First-principles data

Q: What does r²SCAN give for tetragonal WB (tungsten monoboride) [No. 141]?
A: The energy of formation is 0.83 eV per atom.
Experimentally, WB (tetragonal, I41/amd) has a formation enthalpy of -71.1 kJ/mol (298 K).

Q: What does r²SCAN give for cubic Sc6ZnAlN2 [No. 225]?
A: The shear modulus is 93.8 GPa and the Young's modulus is 221 GPa.

Q: What does r²SCAN give for triclinic BaP2O6 (barium metaphosphate) [No. 1]?
A: The computed least direct gap is 6.16 eV.

Q: What does r²SCAN give for triclinic Cs10Cu9Cl20 [No. 2]?
A: The energy of formation is -1.47 eV per atom.

Task: estimate the r2SCAN+rVV10 result for monoclinic Mg4HgS5 [No. 12].
Answer: density 4.03 g/cm³ and cohesive energy 3.71 eV/atom

Q: What does r²SCAN give for tetragonal Pr2MgGe2 [No. 127]?
A: The volume is 25.0 Å³ per atom.
When it is measured, the volume is 24.42 Å³/atom (diffraction).

Task: estimate the r²SCAN result for tetragonal NpPt15Al4 [No. 83].
Answer: volume 15.4 Å³ per atom

Task: estimate the r²SCAN result for triclinic Na2Li3Si2H13 [No. 2].
Answer: density 1.20 g/cm³, energy above competing phases 60 meV/atom and cohesive energy 2.47 eV/atom